Computed values

r²SCAN+D3(BJ) gives HfOHI in R-3m a volume of 15.7 Å³/atom. SevenNet-0 (machine-learned potential) gives PdRuZr4 in P4/mmm, No. 123 a bulk modulus of 123 GPa. DFT-r2SCAN predicts that NaBC in P6_3/mmc, No. 194 (+3% isotropic strain within the (0001) plane) has an energy relative to the unstrained cell of 28.48 meV/atom and a mean in-plane stress, positive in tension of 15.06 GPa. AM05 predicts that Ba2TiPtO6 in Fm-3m has a calculated smallest direct gap of 0.810 eV. r²SCAN+rVV10 predicts that KNaLi2Be4P4 in C2/m has a calculated band gap of 1.51 eV. DFT-r2SCAN gives Ag2TlBiCl6 in R3 a mean electronic relative permittivity of 3.967 and a long-wavelength refractive index (mean over directions) of 1.992. PET-OMat-S (machine-learned potential) gives AlGa3Sb2As2 in Fmm2, No. 42 an elastic Debye temperature of 288.9 K. mBJ gives Mg2PN3 in Cmc21 (+2% biaxial strain in the (100) plane, other dimensions held) a calculated smallest direct gap of 5.737 eV. DFT-r2SCAN predicts that Al2In2NP3 in C2, No. 5 has an energy of formation of -0.55 eV/atom. DFT (LDA) gives ZrNbVW in F-43m (on the lattice of TiNbVW) a density of states within about 0.2 eV of the Fermi level of 1.313 states/eV per atom and a mean Fermi velocity of 4.652 10⁵ m/s. r²SCAN-L predicts that Na2AlGaSe4 in I-4 has an energy of formation of -1.07 eV/atom. r²SCAN+SOC predicts that orthorhombic copper germanium selenide in Imm2, No. 44 has a density of states within about 0.2 eV of the Fermi level of 0.127 states/eV per atom. PET-OMat-S (machine-learned potential) predicts that Sn3Ge3S2Te4 in Cm, No. 8 has a volume of 28.6 Å³/atom. DFT-r2SCAN predicts that InHf3 in Pm-3n, No. 223 (remark: without LO-TO splitting) has a top optical phonon of 212 cm-1. HSE03 gives PtIr3 in R-3m, No. 166 a density of states within about 0.2 eV of the Fermi level of 0.819 states/eV per atom and a mean Fermi velocity of 6.539 10⁵ m/s. PBEsol+D3(BJ) gives strontium lutetium oxide (SrLu2O4) in Fd-3m, No. 227 a calculated smallest direct gap of 3.309 eV. HSE06+D3(BJ) predicts that Zr3S3Se2Te in Cm, No. 8 (+1.5% isotropic strain within the (001) plane) has a calculated smallest direct gap of 0.958 eV. DFT-PBEsol predicts that Mg2CaAsP in P-3m1, No. 164 (superlattice with a 2 + 2 repeat) has a static permittivity of 15.3. DFT-HSE06 gives Al2YSr in Amm2, No. 38 (remark: doubtful: it relaxed to a cell whose proportions differ from the given one's by over 8%) a calculated band gap of 0.00 eV. LDA+U gives Li2TiN2 in P-3m1 (+1.2% uniaxial strain along [1-100]) a static permittivity of 48.3. DFT-r2SCAN gives V2HfC2N in P3m1, No. 156 (lattice fixed to that of HfTi2C2N) a density of states within about 0.2 eV of the Fermi level of 0.395 states/eV per atom, a Drude plasma energy (mean over directions) of 3.434 eV, a Drude plasma energy (in the basal plane) of 3.980 eV, a Drude plasma energy (along c) of 1.922 eV, a resistivity times mean free path, ρλ (mean over directions) of 15.15 10⁻¹⁶ Ω m² and a resistivity times mean free path, ρλ (in the basal plane) of 11.45 10⁻¹⁶ Ω m². DFT-PBEsol gives CoCd4 in I4/m, No. 87 (+1.5% isotropic strain within the (001) plane) a density of states within about 0.2 eV of the Fermi level of 0.484 states/eV per atom, an energy relative to the unstrained cell of 1.778 meV/atom and a mean in-plane stress, positive in tension of 0.997 GPa. r²SCAN+rVV10 gives AlNiCo2 in P4/mmm, No. 123 a net moment of 0.78 μB/atom. rigid-ion Morse (force field) gives LiNbO3-type MgTiO3 in R3c a bulk modulus of 195 GPa. In experiments on MgTiO3 (R-3), the bulk modulus is 161 GPa (single crystal, high-pressure single-crystal X-ray diffraction). DFT-r2SCAN predicts that Zn3CdSe3Te in Cm, No. 8 (uniaxial [001] strain of -1.5%) has an energy relative to the unstrained cell of 1.066 meV/atom and a uniaxial stress, positive in tension of -0.884 GPa. PET-MAD-S 1.6 (machine-learned potential) predicts that LaAgAs in P63/mmc has a bulk modulus of 69 GPa. PBEsol+D3 gives Cd4SeO3 in P-43m, No. 215 an energy of formation of -0.84 eV/atom. SevenNet-l3i5 (machine-learned potential) predicts that ordered Sn0.4Si0.5Ge0.1 in Imm2, No. 44 has a volume of 26.3 Å³/atom. DFT (LDA) gives CaCu2Cl4 in P-42m, No. 111 a volume of 22.6 Å³/atom. DFT-r2SCAN predicts that CaNa2Cl4 in Cmmm, No. 65 has a hole mass (harmonic mean over directions) of 2.195 m_e. RPA@r²SCAN gives ZnRhPtTi in I-4m2, No. 119 an energy of formation of -0.85 eV/atom. DFT-PBEsol predicts that AgPdO2 in Pmmm, No. 47 (-1% isotropic strain within the (001) plane) has a density of states within about 0.2 eV of the Fermi level of 0.442 states/eV per atom, a mean Fermi velocity of 3.260 10⁵ m/s, an energy relative to the unstrained cell of 1.241 meV/atom and a mean in-plane stress, positive in tension of -1.422 GPa.